DFT results

| crystal | space group | system | measured | theory | remark | calculated bandgap energy [eV] |
|---|---|---|---|---|---|---|
| gamma-InSe | #160 | - | band gap 1.35 eV (at an unstated temperature, from exciton peaks in transmission) | DFT (r2SCAN) | - | 0.82 |
| Ga3Te2S | C2/m | - | - | HSE06@PBE | - | 1.56 |
| Na2PtO2 | #71 | (010) face, d_slab = 4.6 Å | - | HSE06@PBE | doubtful: the step to a band edge, which was taken from another method's bands, may not hold here | 1.46 |
| Sc2Ga2SiO8 | #12 | - | - | PBEsol0 | - | 5.87 |